* hedenbergite (FeCaSi<sub>2</sub>O<sub>6</sub>): HSE06+D3 V/N 11.1 Å3/atom; vs experiment: volume 11.27 Å³/atom (297 K, diffraction)
* CsCl-type CsI: r2SCAN+D4 V/N 48.1 Å3/atom; vs experiment: volume 47.62 Å³/atom (diffraction)
* alpha-BiB<sub>3</sub>O<sub>6</sub>: revTPSS ΔH<sub>f</sub> -2.14 eV atom⁻¹
* double perovskite TaYbBa<sub>2</sub>O<sub>6</sub>: PBE+D3 V/N 14.9 Å3/atom; vs experiment: volume 14.77 Å³/atom (diffraction)
* CsCl-type AgSc: MACE-MPA-0 (a learned potential that was trained on PBE), at its own relaxed structure and not DFT's ΔH<sub>f</sub> -0.29 eV atom⁻¹; vs experiment: formation enthalpy -52.5 kJ/mol
* ZnTmCsTe<sub>3</sub> [Cmcm]: HSE06+D3 cell parameter a 4.287 Å, b-axis lattice constant 16.343 Å, unit-cell parameter c 11.349 Å; vs experiment: a = 4.347, b = 16.712, c = 11.516 Å (153 K, diffraction, on the paper's own axes)
* PbFeO<sub>4</sub>B [Pnma]: MS2 V/N 11.5 Å3/atom; vs experiment: volume 12.39 Å³/atom (293 K, diffraction)
* SrBi2O6 [P-31m]: AM05 cell parameter a 5.577 Å, unit-cell parameter c 5.408 Å; vs experiment: a = 5.541, c = 5.34 Å (diffraction)